formula  space group  functional  volume [Å³/atom]  experiment
Al1 As2 Ga3 N2  Pm  r2SCAN meta-GGA  16.2  -
uranium nickel germanide UNi₂Ge₂  I4/mmm  HSE06 hybrid DFT  16.0  volume 15.96 Å³/atom (diffraction)
Ti-Al compound Ti₂Al₇  Fmmm  r²SCAN+rVV10  15.8  -
Mg1 Se3 Si1 Te1 Tl2  Cm  GGA-PBEsol  26.8  -